DFT results

Crystal, Space group, System, Theory, Remark, Result, experiment
clinoenstatite (magnesium metasilicate), "P21/c, No. 14", "+3.6% [100] uniaxial strain, lateral dimensions fixed", DFT (PBEsol), -, mean NN distance 1.710 Å; minimum distance from O to its nearest neighbors 1.604 Å; longest O bond length in the first coordination shell 1.695 Å, -
YAu2Cd, Fm-3m, -, WC, -, average DOS within approximately ±0.2 eV of the Fermi level 0.531 states/eV per atom; average Fermi velocity 7.307 10⁵ m/s, -
monoclinic GeSi2N4, "P21/m, No. 11", "+2% biaxial strain parallel to (001), zero out-of-plane strain", DFT (PBEsol), -, harmonic average of the effective mass of holes over crystal directions 1.093 m0, -
NdCoO3, Pm-3m, -, DFT (PBEsol), -, average DOS within approximately ±0.4 eV of the Fermi level 1.849 states/eV per atom; largest single-site spin moment (m_max) 2.838 μB, -
orthorhombic ordered GeS0.5Se0.5, "Pmn21, No. 31", "[100], [001] shear strain component = +3.6%", HSE06@PBE, -, calculated energy band gap 1.42 eV, "unstrained GeS0.5Se0.5 (alloy, Pnma): band gap 1.28 eV (optical absorption)"
Co2GeSi, Pmn21, -, SCAN, doubtful: it includes the strain energy of another functional's geometry, enthalpy of formation -0.33 eV atom⁻¹, -
cubic boron arsenide, -, "-2.4% biaxial strain parallel to (001), zero out-of-plane strain", HSE06@PBE, -, calculated lowest direct band-gap energy E_dir 3.992 eV, "unstrained BAs (F-43m): smallest direct gap 4.12 eV (298 K, ellipsometry)"
Zn2HgTe3, I-4m2, -, revPBE, -, electron effective mass m* 0.05 m0, -
α-cristobalite silica, "P41212, No. 92", under uniaxial strain of +2% in the [110] direction, DFT (PBE), -, total (electronic + ionic) dielectric constant 4.0, "unstrained SiO2 (cristobalite, P41212): static permittivity 3.81 (ceramic, microwave frequency)"
monoclinic AlB7N6P2, "Cm, No. 8", pressurized to 1.5 GPa, PBE+D4, -, calculated energy band gap 0.65 eV, -
triclinic ReSb4, "P-1, No. 2", "+1% biaxial strain parallel to (100), zero out-of-plane strain", DFT (PBEsol), -, calculated energy band gap 0.00 eV, -
InGaO2, -, sheet, HSE06@PBE, -, calculated lowest direct band-gap energy E_dir 2.457 eV, -